- orthorhombic Ir3Ag3Co2 in #38: DFT (LDA) calculated band gap 0.0 eV
- tetragonal PdFeCaGe2 in #119: DFT-r2SCAN (remark: not the ground state) elastic constant C13 71.98 GPa, elastic constant C33 151.5 GPa, elastic constant C44 43.10 GPa, largest spin moment on one atom 2.952 μB, Poisson's ratio (Hill average) 0.306, longitudinal speed of sound in a polycrystal 4.792 km/s
- orthorhombic Pt3Ti in #59: DFT-r2SCAN formation energy -0.9 eV/atom
- monoclinic Al5Pt3 in #12: DFT-PBEsol density of states within about 0.2 eV of the Fermi level 0.288 states/eV per atom
- orthorhombic InAl2As3 in #36, +0.75% uniaxial strain along [001]: DFT-r2SCAN calculated smallest direct gap 1.671 eV
- orthorhombic AlZnY in #44, on the lattice of YZnGa: DFT-HSE06 density of states within about 0.2 eV of the Fermi level 0.483 states/eV per atom
- Tl2Al2SeS3 in C2/m: DFT-PBEsol volume 28 Å³/atom
- rock-salt uranium arsenide: DFT (LDA) density of states within about 0.2 eV of the Fermi level 3.253 states/eV per atom, mean Fermi velocity 1.172 10⁵ m/s, spin polarisation near the Fermi level 68.22 %, shear modulus (Hill average) 45.47 GPa, Young's modulus (Hill average) 119.8 GPa, largest spin moment on one atom 1.561 μB [experiment: ordered moment = 2.2 μB (for U)]
- rhombohedral Al2CoFe4 in #166, at 6 GPa: DFT-PBEsol (remark: doubtful: the average over energy may be far from the value at the Fermi level itself, and can even change the other way) density of states within about 0.2 eV of the Fermi level 0.829 states/eV per atom
- Mo3Pt5 in Pmm2, +2.4% uniaxial strain along [100]: DFT-PBEsol volume 15 Å³/atom
- CrAu2Ni in I-4m2, -3.6% uniaxial strain along [110], other dimensions held: DFT-PBEsol magnetic moment 0.0 μB/atom
- Sn2PtS3Se3 in P3m1, -1% uniaxial strain along [1-100]: SCAN+rVV10 calculated smallest direct gap 1.405 eV
- GaAl5As6 in Pmm2, +2.4% biaxial strain in the (001) plane: HSE06@PBE calculated band gap 1.8 eV
- C4Cl3CoO4Si in R3, +0.75% uniaxial strain along [11-20]: r²SCAN+D3(BJ) electron effective mass 6.71 m_e
- monoclinic C22Cl14 in #12: PBEsol+D3(BJ) hole mass (harmonic mean over directions) 1.022 m_e
- monoclinic C5H3Cl2HgI2As in #15: rVV10 electron effective mass 0.92 m_e
- tetragonal Al5RhTa in #123: PET-OMAD-S (machine-learned potential) elastic constant C44 70.81 GPa, Poisson's ratio (Hill average) 0.285, longitudinal speed of sound in a polycrystal 5.846 km/s, transverse speed of sound in a polycrystal 3.206 km/s, elastic Debye temperature 423.1 K
- tetragonal ordered Cr4In0.5Ga0.5 in #83, +4.5% shear strain between [110] and [001]: DFT-r2SCAN magnetic moment 0.0 μB/atom
- tetragonal ScNb2Mg2 in #139, on the lattice of Mg2Hf2Sc: PBEsol+DMFT largest lasting moment of a d shell in the paramagnet 0.235 μB, largest instantaneous moment of a d shell 1.863 μB, mass enhancement of the quasiparticles 1.157
- chalcopyrite copper indium telluride: r²SCAN0 calculated band gap 1.8 eV [experiment: band gap = 1.06 eV]
- Zr4WC4 in I4/m: HSE12s calculated band gap 0.0 eV
- orthorhombic Ni5Pt6Si in #65: DFT-r2SCAN volume 13 Å³/atom
- L10 IrNb, -2% uniaxial strain along [001]: GW (G0W0@PBEsol) calculated band gap 0.0 eV [experiment: unstrained IrNb (phase not stated): band gap = 0 eV (a metal, no gap)]
- Ni2N in Pbcn: SevenNet-0 (machine-learned potential) (remark: doubtful: it relaxed to a cell whose proportions differ from the given one's by over 8%) bulk modulus 220 GPa
- hexagonal LiInO2 in #194, on the lattice of YLiO2: CAM-B3LYP calculated band gap 5.7 eV [experiment: unstrained LiInO2 (tetragonal, I41/amd): band gap = 4.0 eV (powder, UV-vis diffuse reflectance)]
- HfGa2-type Al2Ti: DFT-PBEsol density of states within about 0.4 eV of the Fermi level 0.451 states/eV per atom
- Sr2SbI in R-3m: rev-vdW-DF2 hole mass (harmonic mean over directions) 0.493 m_e
- monoclinic AuGe4GaSb4 in #3, at 3 GPa: optPBE-vdW density of states within about 0.2 eV of the Fermi level 0.460 states/eV per atom
- tetragonal Ga2CuNiZn4 in #123: DFT-PBEsol formation energy 0.0 eV/atom
- cubic Ta6GeSb in #200: OFR2 calculated band gap 0.0 eV
- monoclinic VNb2TaO10 in #8, at 6 GPa: DFT-PBEsol volume 12 Å³/atom
- SnGeCSi5 in P222, +3% uniaxial strain along [001], other dimensions held: PET-MAD-S 1.6 (machine-learned potential) energy relative to the unstrained cell 7.248 meV/atom, uniaxial stress, positive in tension 4.088 GPa